DFT results

Calculations on tetragonal BaMgPt in P4/nmm with DFT (PBE) yield a volume of 27.6 Å³ per atom. Calculations on tetragonal Rb3P7 (trirubidium heptaphosphide) in P4_1 with hybrid DFT (HSE06) yield a volume of 32.7 Å³ per atom. With HSEsol, we obtain for CsTlY2S4 in P2/m a volume of 26.8 Å³ per atom. With r²SCAN+rVV10, we obtain for FeGa2S4 in P-3m1 a volume of 20.0 Å³ per atom. As measured, it has a volume of 19.91 Å³/atom (diffraction).